When a substitutional Ge impurity at the As site (Ge_{As}) (site 1 of 2) in Ca8As5P (space group I-4, tetragonal) (1 in 10) is calculated with HSE06, the substitution energy E_sub is 1.4 eV.
We ran GAM on a substitutional Se impurity at the As site (Se_{As}) (site 1 of 3) in gallium aluminum arsenide (GaAl6As7) (space group R3, rhombohedral) (1 in 28) (remark: doubtful: it includes the strain energy of another functional's geometry) and found that its substitution energy E_sub is 0.7 eV.
When the indium(III) antimonide(001) surface (space group P42/mnm, tetragonal) (11.6 Å film) is calculated with r2SCAN, the ionization energy is 4.7 eV. Experiment gives InSb (F-43m) an ionisation energy of 4.77 eV.
When the monoclinic lead(II) selenate(001) surface (3.5 Å film) is calculated with HSE06, the calculated minimum direct band gap is 5.566 eV. In experiments on bulk PbSeO4 (P21/c), the band gap is 4.3 eV (powder, diffuse reflectance).
When cobalt nickel silicide (CoNi2Si3) (space group P21/m, monoclinic) is calculated with WC, the calculated band gap E_g is 0.0 eV.
We ran r2SCAN on Zr5TiN (space group Cm) and found that its calculated band gap E_g is 0.0 eV.
When the intermetallic Sr2AgBi(110) surface (space group Fm-3m, cubic) (8.4 Å film) is calculated with PBEsol, the E_vac − E_F is 3.0 eV.
We ran HSE06 on a substitutional P impurity at the O site (P_{O}) (site 2 of 3) in clinoenstatite-type magnesium metagermanate (1 in 24) and found that its cell length a is 9.682 Å, its b-axis lattice constant is 9.163 Å, its lattice constant c is 5.216 Å, its mean distance between the dopant and the closest atom is 2.136 Å and its per-atom volume change ΔV/V_0 is 3.947 %.
When the (100) surface of GaAl2N3 (space group I-4m2) (4.7 Å film) is calculated with PBEsol, the E_vac − E_CBM is 3.9 eV.
We ran r²SCAN+rVV10 on Zn substituting for Cu in Hf4Ir3Cu (space group Pmm2) (1 in 4) and found that its density of states N(E) averaged over approximately E_F ± 0.4 eV is 0.574 states/eV per atom.
We ran MS-B86bl on Mn substituting for Al in purple plague (AuAl2) (space group Fm-3m) (1 in 16) and found that its substitution energy E_sub is 0.9 eV.
We ran BLYP on intermetallic CoNiMn2 (space group P4/mmm, tetragonal) (remark: doubtful: it includes the strain energy of another functional's geometry) and found that its formation energy referenced to the Pm-3m phases of NiMn and CoMn is -1.491 meV per atom.
When the intermetallic LaRuNiGa2(100) surface (space group P4/nmm, tetragonal) (8.7 Å film) is calculated with HSE06, the calculated band gap E_g is 0.0 eV.
We ran HSE06 on the TiNb3C2N2(100) surface (space group I4/mmm, tetragonal) (10.9 Å film) and found that its E_vac − E_F is 3.4 eV.
When a substitutional Ti impurity at the W site (Ti_{W}) in barium tungsten oxide (Ba2WO5) (space group Pnma, orthorhombic) (1 in 4) is calculated with TM (remark: doubtful: it includes the strain energy of another functional's geometry), the substitution energy E_sub is 1.4 eV.
When SrCaY4O8 (space group F-43m) is calculated with LDA, the E_form is -3.7 eV/atom.
We ran r2SCAN on the (100) surface of YHfSb (space group P4/nmm) (8.5 Å film) and found that its E_vac − E_F is 3.7 eV.
We ran HSE06 on the (001) surface plane of titanium niobium antimonide (TiNbSb) (space group P4/nmm, tetragonal) (17.6 Å film) (remark: doubtful: it includes the strain energy of another functional's geometry) and found that its surface energy per unit area is 2.9 J/m2.
When cobalt copper nickel phosphide (Co4CuNi3P4) (space group I-42m, tetragonal) is calculated with PET-OMat-S (machine-learned potential), the E_form is -0.4 eV/atom.
When intermetallic TiTaCo6 (space group Pmm2, orthorhombic) is calculated with optPBE-vdW, the density of states N(E) averaged over approximately E_F ± 0.4 eV is 1.151 states/eV per atom, the spin polarization near the Fermi level is -43.99 % and the highest spin moment of any atom is 1.172 Bohr magnetons.
We ran vdW-DF3-opt2 on magnesium cadmium zinc telluride (MgCd2ZnTe4) (space group Pm, monoclinic) and found that its calculated maximum gap around the Fermi energy is 0.889 eV and its calculated E_LUMO − E_HOMO is 0.889 eV.
We ran r²SCAN+D3(BJ)-ATM on a neutral Th vacancy in RaThN2 (space group P63/mmc) (32-atom cell, from the pure elements) (remark: doubtful: it includes the strain energy of another functional's geometry) and found that its energy of formation is 10.4 eV.
We ran PBEsol on the (001) surface of Pd4Au2Cu5 (space group C2/m) (11.6 Å film) and found that its density of states N(E) averaged over approximately E_F ± 0.2 eV is 0.394 states/eV per atom.
When a substitutional Re impurity at the Pt site (Re_{Pt}) in platinum telluride (PtTe) (space group R-3m, rhombohedral) (1 in 14) is calculated with r²SCAN+rVV10, the cell length a is 3.973 Å, the lattice constant c is 20.21 Å, the mean dopant-site bond length (CN = 6) is 2.650 Å and the per-atom volume change ΔV/V_0 is 0.401 %.
We ran PET-OMat-S (machine-learned potential) on a substitutional Zn impurity at the In site (Zn_{In}) (site 1 of 3) in indium aluminum arsenide (In5Al2As7) (space group I-4m2, tetragonal) (1 in 10) and found that its substitution energy E_sub is 0.4 eV.
When a substitutional Au impurity at the Pt site (Au_{Pt}) in intermetallic PtAl5 (space group I4/mcm, tetragonal) (1 in 4) is calculated with r2SCAN, the substitution energy E_sub is 2.2 eV.
When a substitutional In impurity at the Zn site (In_{Zn}) in lanthanum palladium zinc germanide (LaPdZnGe2) (space group I-4m2, tetragonal) (1 in 5) is calculated with HSE06, the substitution energy E_sub is 0.5 eV.
When the (110) surface of Mo2RhNi (space group Pmmm) (11.0 Å film) is calculated with vdW-DF-cx, the E_vac − E_F is 4.8 eV.
We ran MACE-MPA-0 (machine-learned potential) on Al substituting for Mg in MgLaNO (space group Pmc21) (1 in 8) and found that its substitution energy E_sub is -0.9 eV.
We ran HSE06 on a neutral Ir-on-Mg antisite defect (Ir_{Mg}) (site 1 of 3) in intermetallic CaMg4Ir (space group Pmma, orthorhombic) (24-atom cell, from the pure elements) (remark: doubtful: it includes the strain energy of another functional's geometry) and found that its energy of formation is 0.5 eV.
When a substitutional Be impurity at the Fe site (Be_{Fe}) in iron sesquioxide (space group R-3c, rhombohedral) (12.5% Be) is calculated with r2SCAN, the density of states N(E) averaged over approximately E_F ± 0.4 eV is 0.285 states/eV per atom, the spin polarization near the Fermi level is -81.98 %, the cell spin magnetic moment is 28 Bohr magnetons and the highest spin moment of any atom is 4.128 Bohr magnetons.
When a sheet of TaVMo2O11 (space group R3m) (1 layer) is calculated with vdW-DF-C09, the E_form is -2.3 eV/atom.